| Formula | Space group | Case | Theory | Remark | Result | expt. |
|---|---|---|---|---|---|---|
| orthorhombic CaPtPdGa5 | No. 44 | (100) surface plane, 9.8 Å slab | r²SCAN | - | vacuum work function 4.2 eV | - |
| Ca2TiO4 | Fddd | neutral Xe interstitial, 28-atom cell, from the pure elements | GGA-PBEsol | - | defect formation energy 4.1 eV | - |
| orthorhombic Mg2SiO4 | No. 36 | copper replacing magnesium (4-fold site), 1-in-20 replacement | HISS | - | computed largest energy gap near the Fermi level 5.139 eV; computed energy separation between the highest filled and lowest empty states 5.139 eV; total spin moment m_s of the cell 1 μB; maximum spin magnetic moment on a single atom 0.770 μB | undoped Mg2SiO4 (forsterite, Pnma): band gap 8.7 eV (300 K, normal-incidence specular reflectance) |
| Hf2Se3Te | P3m1 | neutral Hf vacancy (site 3 of 4), 36-atom cell | HSE06+D3(BJ) | - | N(E) within ~0.4 eV of E_F 0.068 states/eV per atom | - |
| tetragonal ordered BaSr0.75Ca0.25Bi | No. 121 | - | PET-OMat-S (machine-learned potential) | - | formation energy per atom -0.7 eV/atom | - |
| cubic Ba2LuBiO6 | No. 225 | neutral missing oxygen atom, 30 atoms per supercell, pure elements as reference | LDA | doubtful: it includes the strain energy of another functional's geometry | defect formation energy 2.7 eV | - |
| trigonal SrPbTeO6 | No. 149 | neutral oxygen self-interstitial, periodic cell with 27 atoms | DSH+SOC | - | computed largest energy gap near the Fermi level 4.560 eV; computed energy separation between the highest filled and lowest empty states 4.560 eV | - |
| trigonal Ba6Pt2Au | No. 162 | neutral gold antisite on the platinum site, periodic cell with 27 atoms | GGA-PBEsol | - | N(E) within ~0.4 eV of E_F 0.690 states/eV per atom | - |
| Ruddlesden-Popper Sr2TiO4 | - | - | HSE | - | computed largest energy gap near the Fermi level 3.565 eV; computed energy separation between the highest filled and lowest empty states 3.565 eV | band gap 3.33 eV (Ruddlesden-Popper n=1 layered perovskite, tetragonal, powder, UV-Vis diffuse reflectance) |
| Ag2Zn8Ga | C2/m | (100) surface, 20.1 Å film | r²SCAN | - | vacuum work function 4.2 eV | - |
| monoclinic ordered GeS0.5Te0.5 | No. 11 | (110) surface plane, 16.4 Å slab | HSEsol+SOC | - | EA 4.2 eV | - |
| trigonal Mn2AlO6 | No. 162 | (10-10) surface plane, 16.3 Å slab | r²SCAN | - | mean nearest-neighbour (NN) spacing 1.823 Å; extent of the slab's atomic coordinates along the surface normal 15.25 Å; min. internuclear distance 1.730 Å | - |